Calculated properties

monoclinic Pt₈Pd₃Au intermetallic in C2/m, no. 12; PBEsol; theoretical band-gap energy 0.00 eV
Sr3Ca5As4 in C2, +3.38% shear strain between [010] and [001]; LAK; theoretical band-gap energy 0.00 eV
Mo in Im-3m, -1.6% biaxial strain in the (110) plane; LDA; theoretical band-gap energy 0.00 eV; vs measured: unstrained Mo (Im-3m): band gap 0 eV (a metal, no gap)
trigonal PdTaTe₃S in P3m1, no. 156; HSE06+D3(BJ); theoretical band-gap energy 0.00 eV
MoN2 in P63/mmc, +0.8% uniaxial strain along [1-100]; LDA; theoretical band-gap energy 1.13 eV
rhombohedral Nb in R3̄m, no. 166; PBEsol; theoretical band-gap energy 0.00 eV; vs measured: Nb (phase not stated): band gap 0 eV (a metal, no gap)
rhombohedral InBiSb₂S₆ in R3m, no. 160; HSE06+D3(BJ); theoretical band-gap energy 0.97 eV
InBr in Fm-3m; DSH; theoretical band-gap energy 2.11 eV; vs measured: InBr (Cmcm): band gap 2.13 eV (single crystal, 2 K, wavelength-modulated absorption)
hexagonal Ta₂RuAl₃ intermetallic in P6₃/mmc, no. 194; HSE12s+SOC; theoretical band-gap energy 0.00 eV
monoclinic ordered Ba₀.₅Sr₀.₅Ge₂As₂ in P2/m, no. 10; vdW-DF3-opt1; theoretical band-gap energy 0.00 eV
tetragonal CuInSn intermetallic in P4₂/mmc, no. 131; r²SCAN+D3(BJ)-ATM; theoretical band-gap energy 0.00 eV
trigonal GeBiSe₃ in P3̄1m, no. 162; HSE06+D3(BJ); theoretical band-gap energy 0.71 eV